Calculated properties

| Compound | Space group | Case | Theory | Remark | Result | expt. |
|---|---|---|---|---|---|---|
| beryllium cadmium oxide BeCd₃O₄ | I4̄2m | - | PBEsol | - | G_VRH 32.45 GPa; polycrystalline Young's modulus (Hill) 89.72 GPa; elastic stiffness constant C11 159.2 GPa; elastic stiffness constant C12 113.6 GPa; elastic stiffness constant C13 113.8 GPa | - |
| Ti4NbC4 | I4/m | - | r2SCAN | - | volume 11 Å³/atom | - |
| HfTa3C2As2 | P3m1 | - | r2SCAN | - | ΔH_f -0.8 eV atom⁻¹ | - |
| HfZrInGa | P4mm | - | OFR2 | - | ΔH_f -0.4 eV atom⁻¹ | - |
| InGeS₃ | C2/m | (001)-plane biaxial strain: -1% | LDA | - | theoretical band-gap energy 0.7 eV | - |
| cesium copper rhodium chloride CsCu₂RhCl₆ | R3̄ | external pressure of 6 GPa | SevenNet-0 (machine-learned potential) | - | volume 22 Å³/atom | - |
| AuRhF4 | Cmmm | on the lattice of AgRhF4 | rVV10 | - | minimum optical phonon frequency ω_min at the Γ point (imaginary modes negative) -87.79 cm^-1 | - |
| Mg₃GeTe₄ | I4̄2m | - | HSE06 | - | theoretical direct band gap 2.248 eV | - |
| CaZnSi₂N₄ | I4̄ | - | PBEsol | - | minimum optical phonon frequency ω_min at the Γ point (imaginary modes negative) 171.9 cm^-1; average ε_∞ 5.404; directionally averaged long-wavelength refractive index 2.325; linear birefringence (e-ray index minus o-ray index) -0.051 | - |
| intermetallic VNi | P4/mmm | - | r2SCAN | - | density of states within about 0.2 eV of the Fermi energy 0.848 states/eV per atom; mean Fermi velocity ⟨v_F⟩ 3.845 10⁵ m/s | - |
| wurtzite BeS | P63mc | - | PBEsol | - | elastic stiffness constant C44 54.31 GPa; Γ-point frequency of the computational cell's topmost phonon branch 643.9 cm^-1; Poisson's ratio (Voigt–Reuss–Hill average) 0.226; polycrystalline longitudinal sound velocity 8.736 km/s; isotropic aggregate V_S 5.201 km/s; θ_D from the mean sound velocity 707.9 K | - |
| intermetallic WRu₂ | P6₃/mmc | - | HSE06 | doubtful: it includes the strain energy of another functional's geometry | ΔH_f 0.1 eV atom⁻¹ | - |
| anatase (titanium dioxide) | - | - | LDA | - | volume 11 Å³/atom | volume = 11.37 Å³/atom (298 K, diffraction) |
| potassium copper aluminum selenide KCuAl₂Se₄ | I4̄ | - | LC-ωPBE | without LO-TO splitting | highest-frequency Γ mode without LO–TO splitting 392 cm^-1 | - |
| intermetallic WPtAg | P4/nmm | ε_biax = +2.4% in the (001) plane, all other strains zero | PBEsol | - | density of states within about 0.2 eV of the Fermi energy 0.409 states/eV per atom; energy relative to the unstrained structure 27.80 meV atom⁻¹; mean in-plane stress (negative in compression) 11.02 GPa | - |
| D022 TiAl3 | I4/mmm | - | HSE06 | doubtful: it includes the strain energy of another functional's geometry | ΔH_f -0.4 eV atom⁻¹ | formation enthalpy = -148 kJ/mol, or -0.383 eV per atom (at 298 K, by direct reaction calorimetry) |
| Cd3Hg2Se5 | I-4m2 | +1% uniaxial strain along [100] | r2SCAN | without LO-TO splitting | highest-frequency Γ mode without LO–TO splitting 188 cm^-1 | - |
| MgCdSSe | Pmm2 | at 1 GPa | HSE06 | - | theoretical band-gap energy 2.7 eV | - |
| scandium yttrium aluminum nitride Sc₂Y₃AlN₆ | Cmmm | - | HSE06 | - | theoretical band-gap energy 1.2 eV | - |
| La₄S₂TeSeH₄ | C2/m | (010)-plane biaxial strain: -1.5% | HSE06 | - | theoretical band-gap energy 2.6 eV | - |
| lead titanium niobium oxide Pb₂TiNbO₆ | P4/mmm | (001)-plane biaxial strain: -1% | AM05 | - | theoretical band-gap energy 0.0 eV | - |
| NiS₂ (nickel disulfide) | P3̄m1 | using the NiSe₂ cell parameters | HSE12s | - | density of states within about 0.2 eV of the Fermi energy 0.336 states/eV per atom; mean Fermi velocity ⟨v_F⟩ 3.163 10⁵ m/s | - |
| kesterite-type CZTS | - | (001)-plane biaxial strain: +2.4% | PET-OMat-S (machine-learned potential) | - | orientation-averaged phonon thermal conductivity at 300 K 5.644 W/mK; in-plane (⊥ c) lattice thermal conductivity at 300 K 5.751 W/mK; lattice contribution to the c-axis thermal conductivity at 300 K 5.430 W/mK; mean phonon thermal conductivity κ_ph at 300 K, excluding phonon-isotope scattering 5.680 W/mK | unstrained Cu2ZnSnS4 (I-4): thermal conductivity = 4.72 W/(m K) (300 K) |
| ordered Zn₀.₅Cd₀.₅Ge₀.₅Si₀.₅As₂ | I4̄ | - | r2SCAN | - | volume 23 Å³/atom | - |
| zirconium manganese sulfide ZrMn₂S₆ | P3̄m1 | - | rVV10 | - | G_VRH 25.97 GPa; polycrystalline Young's modulus (Hill) 63.88 GPa; elastic stiffness constant C11 133.5 GPa; elastic stiffness constant C12 29.05 GPa; elastic stiffness constant C13 13.96 GPa; elastic stiffness constant C33 38.97 GPa | - |
| InGa₅P₃As₃ | P3m1 | - | PBEsol | - | ΔH_f -0.3 eV atom⁻¹ | - |
| intermetallic LaYAg₂ | Fm3̄m | - | MS-B86bl | - | density of states within about 0.2 eV of the Fermi energy 0.701 states/eV per atom; mean Fermi velocity ⟨v_F⟩ 3.929 10⁵ m/s | - |
| yttrium titanium aluminum carbide Y₂TiAlC | P4/mmm | - | PBEsol | doubtful: the cell and its end members may not have kept one structure | mixing energy relative to Y₃AlC and Ti₃AlC in the Pm3̄m structure 92.47 meV atom⁻¹ | - |
| Cs3TaS2Se2 | Fmm2 | - | r2SCAN | - | theoretical band-gap energy 2.9 eV | - |
| intermetallic AgCo₄Sn | F4̄3m | - | PBEsol | - | density of states within about 0.2 eV of the Fermi energy 1.422 states/eV per atom; degree of spin polarisation around E_F -69.00 %; G_VRH 33.31 GPa; polycrystalline Young's modulus (Hill) 93.68 GPa; elastic stiffness constant C11 201.1 GPa; elastic stiffness constant C12 148.5 GPa | - |
| MgCdSe2 | Pmn21 | - | B3PW91 | - | theoretical band-gap energy 2.3 eV | - |
| ordered Cd₀.₂₅Hg₀.₅Zn₀.₂₅S | Cm | - | PBEsol | - | isotropic aggregate V_S 1.772 km/s; θ_D from the mean sound velocity 207.4 K | - |